Computed values

DFT-PBEsol run on In2GaAlS6 (space group P-6m2) finished: computed Eg^dir = 0.381 eV
HSE03 run on La2S3 (space group Pnma), +1% biaxial strain in the (001) plane finished: computed Eg^dir = 1.415 eV [measured: unstrained La2S3 (γ, Th3P4-defect structure, I-43d): optical gap 2.9 eV]
DFT-HSE06 run on Ba2ZnH6 (space group No. 139), lattice fixed to that of Pb2ZnH6 finished: computed Eg^dir = 2.191 eV
rSCAN run on LaTiNO2 (space group No. 51) finished: computed Eg^dir = 1.154 eV
PBE0@PBE run on HfZrS4 (space group No. 88) finished: computed Eg^dir = 3.007 eV
WC run on Na2PdC2 (space group No. 164) finished: computed Eg^dir = 0.870 eV [measured: smallest direct gap 2.09 eV (powder, diffuse reflectance)]
HSE06@PBE run on W2SSe3, two-dimensional crystal, uniaxially strained in-plane by +3%, normal to a shortest lattice vector finished: computed Eg^dir = 1.920 eV
DFT-r2SCAN run on Li4SrN2 (space group I41/amd), -1.5% biaxial strain in the (001) plane finished: computed Eg^dir = 1.677 eV
PBE0@PBE run on orthorhombic lead(II) fluoride finished: computed Eg^dir = 6.552 eV [measured: PbF2 (CaF2 type, Fm-3m): band gap 5.0 eV (approximate)]
HSE06@PBE run on In2AlGaO6 (space group No. 8), ε_biax = -0.8% in the (001) plane finished: computed Eg^dir = 3.452 eV
AM05 run on Ba2YTaF12 (space group No. 21), +2% uniaxial deformation along [010], cell otherwise fixed finished: computed Eg^dir = 4.779 eV
GW (G0W0@PBE) run on CaAs2O6 (space group No. 162) finished: computed Eg^dir = 5.840 eV
WC run on In2SeS (space group No. 160), ε_biax = +1.5% in the (0001) plane (remark: doubtful: the gap is so narrow that the bands may be crossed or inverted) finished: computed Eg^dir = 0.127 eV
DFT-r2SCAN run on Ba2ZrPbO6 (space group No. 225) finished: computed Eg^dir = 2.778 eV
GW (G0W0@PBE) run on cuprite copper(I) oxide, +4.5% uniaxial deformation along [110] finished: computed Eg^dir = 0.964 eV [measured: unstrained Cu2O (Pn-3m): band gap 2.1 eV (direct)]
HSE06@PBE run on rock-salt zinc oxide (space group No. 225), +1.6% biaxial (001) strain at constant perpendicular cell length finished: computed Eg^dir = 3.483 eV [measured: unstrained ZnO (P63mc): band gap 3.2 eV (bulk)]
HSE06@PBE run on GeSi2N4 (space group Pm), +1.6% uniaxial strain along [100] finished: computed Eg^dir = 5.296 eV
SCAN run on tetragonal perovskite SZO finished: computed Eg^dir = 4.209 eV
GW (G0W0@PBE) run on GeS2 (germanium disulfide) (space group No. 137) finished: computed Eg^dir = 2.325 eV
DFT-PBEsol run on SrPbHf2O6 (space group No. 38), -2.4% uniaxial deformation along [010] finished: computed Eg^dir = 3.485 eV
DFT-r2SCAN run on BiCuSeO (space group No. 129) finished: computed Eg^dir = 0.631 eV
DFT-PBEsol run on NaZnHCl2 (space group No. 47), at 15 gigapascals finished: computed Eg^dir = 3.397 eV
HSE06@PBE run on NaLiNb2O6 (space group No. 146) finished: computed Eg^dir = 5.984 eV
r2SCAN+D3(BJ) run on Hf2TiSe6 (space group No. 164), ε_biax = +2.4% in the (11-20) plane (remark: doubtful: the gap is so narrow that the bands may be crossed or inverted) finished: computed Eg^dir = 0.206 eV